DFT results

PET-MAD-S 1.6 (machine-learned potential) run on Ga3PAs2 (space group P3m1), +1.5% biaxial strain in the (0001) plane finished: volume per atom = 22.4 Å3/atom
LDA run on Sn2Ta4C3Ge3 (space group P3m1) finished: volume per atom = 17.6 Å3/atom
PBEsol run on Co₃Rh₃MoTi (space group #115) finished: volume per atom = 12.5 Å3/atom
MEAM (force field) run on A15 V3Pt (space group Pm-3n), +1% uniaxial strain along [001] finished: volume per atom = 14.1 Å3/atom; vs expt.: unstrained V3Pt (Pm-3n): volume 13.95 Å³/atom (diffraction)